We ran DFT (LDA) on SrCaRu2O6 [I-42m] and found that its magnetic moment is 0.29 μ_B/atom. When ordered PdSe₀.₇₅S₁.₂₅ [R3, No. 146] (biaxial ε∥ = +1.6%, (0001) plane) is calculated with DFT-r2SCAN, the D(E) averaged from about 0.4 eV below to about 0.4 eV above EF is 0.566 states/eV per atom, the energy relative to the unstrained structure is 3.741 meV per atom and the average in-plane stress (tensile positive) is 2.047 GPa. We ran DFT (LDA) on Ge2Y2Te5 [P-3m1] (+3% biaxial strain in the (0001) plane, other dimensions held) and found that its calculated direct band gap is 0.759 eV. When HfSiC₂ [P3m1, No. 156] (uniaxially strained by +2% along [0001], zero transverse strain) is calculated with DFT-r2SCAN, the directional harmonic mean hole mass ⟨1/mh*⟩⁻¹ is 0.807 mₑ, the energy relative to the unstrained structure is 4.098 meV per atom and the uniaxial stress σ (positive in tension) is 5.255 GPa. When MoCoSi [F4̄3m, No. 216] is calculated with DFT-PBE, the magnetic moment is 0.00 μ_B/atom. When Ca₄InBi [P4mm, No. 99] is calculated with PET-MAD-S 1.6 (machine-learned potential), the formation energy from the elements is -0.65 eV per atom. When KSbO₃ (potassium metaantimonate) [Fd3̄m, No. 227] is calculated with PBE+D3 (remark: doubtful: it includes the strain energy of another functional's geometry), the structural energy difference relative to the R3̄ form is 65.08 meV per atom. When W₂CuAl₅ [P4/mmm, No. 123] (biaxial ε∥ = +0.8%, (110) plane) is calculated with EAM (force field), the energy relative to the unstrained structure is 1.275 meV per atom and the average in-plane stress (tensile positive) is 1.559 GPa. When Mg3ZnO4 [I4/mmm] is calculated with DFT-PBE, the ΔE vs. P4/mmm order is -2.873 meV per atom. We ran DFT-PBE on MgPd₃ [Cmmm, No. 65] (uniaxially strained by -3.6% along [001], zero transverse strain) and found that its mean distance to the closest neighbouring atom is 2.735 Å, its d_min(Mg–first shell) is 2.735 Å and its longest Mg bond length in the first coordination shell is 2.870 Å. We ran DFT (LDA) on WPtS₄ [P6̄m2, No. 187] (at 1.5 gigapascals) and found that its D(E) averaged from about 0.2 eV below to about 0.2 eV above EF is 0.552 states/eV per atom. When Y2AlInN4 [Cm] is calculated with DFT (LDA), the calculated energy band gap is 1.38 eV. When Ir (iridium) is calculated with CHGNet 0.3.0 (machine-learned potential), the mean atomic volume is 14.6 Å3/atom. In the lab, it shows a volume of 14.15 Å³/atom (diffraction). When CdZnSSe [P3m1, No. 156] (same cell size and shape as HgZnSSe) is calculated with DFT-PBE, the calculated energy band gap is 0.65 eV. Experimentally, Cd0.5Zn0.5S0.5Se0.5 (wurtzite, P63mc) has a band gap of 2.43 eV (film, 300 K, optical transmission). When ordered W₀.₅Mo₀.₅N [Pmm2, No. 25] (-0.5% uniaxial deformation along [001]) is calculated with MACE-MPA-0 (machine-learned potential), the mean atomic volume is 9.8 Å3/atom. We ran DFT-r2SCAN on Ge2BiSbTe5 [Cm] (-0.75% biaxial strain in the (001) plane) and found that its energy relative to the unstrained structure is 1.083 meV per atom and its average in-plane stress (tensile positive) is -0.669 GPa. We ran DFT-PBE on SrCu₂Sb₂ [P3̄m1, No. 164] and found that its mean atomic volume is 25.2 Å3/atom. We ran DFT-PBEsol on La₂RuAlO₆ [P4/mmm, No. 123] (at 3 gigapascals) (remark: doubtful) and found that its largest single-site spin moment (m_max) is 0.128 μ_B. When NbNi3 [Pmmn] (-0.75% biaxial strain in the (001) plane) is calculated with PET-MAD-S 1.6 (machine-learned potential), the mean atomic volume is 12.0 Å3/atom. Measurements on unstrained NbNi3 (Pmmn) find a volume of 12.44 Å³/atom (diffraction). When ZrSiC2 [P3m1] is calculated with DFT-PBE (remark: doubtful), the directional harmonic mean hole mass ⟨1/mh*⟩⁻¹ is 1.184 mₑ. We ran PBE0@PBE on Si2CN4 [Aea2] and found that its calculated energy band gap is 6.47 eV. We ran DFT-r2SCAN on ordered Sc₀.₅In₀.₅N [R3̄m, No. 166] (-2.4% equibiaxial strain in (0001), other strain components zero) and found that its calculated direct band gap is 3.359 eV. We ran PW91 on zinc-blende aluminum monophosphide and found that its calculated energy band gap is 1.62 eV. Experiment gives AlP (F-43m) a band gap of 2.45 eV (zincblende, 298 K, indirect). When Al (aluminium) [Im3̄m, No. 229] is calculated with DFT-PBE (remark: doubtful), the Fermi-surface average of vF is 16.16 10⁵ m/s.